1. ScZr₅N₆ in C2/m, monoclinic: DFT (PBEsol) minimum optical phonon frequency ω_min at the Γ point (imaginary modes negative) 161.5 1/cm
2. MgCrGaS₄ in Imma, orthorhombic, substitutional bromine on the sulfur site (next to 1 Cr, 2 Ga and 1 Mg), 1 in 16: HSE06 hybrid DFT calculated energy separation between the highest filled and lowest empty states 0.874 eV, highest spin moment of any atom 3.611 μB
3. BaNd₂CoO₅ in Immm, orthorhombic: DFT (PBEsol) average DOS within approximately ±0.2 eV of the Fermi level 1.061 states/eV per atom, spin polarisation of the electronic states near the Fermi level 73.29 %, highest spin moment of any atom 2.794 μB; vs experimental value: ordered moment 3.08 μB (for Co, 1.5 K, neutron powder diffraction)
4. Zr4MoGa3 in I4/mcm: MACE-MPA-0 (machine-learned potential) bulk elastic modulus 110 GPa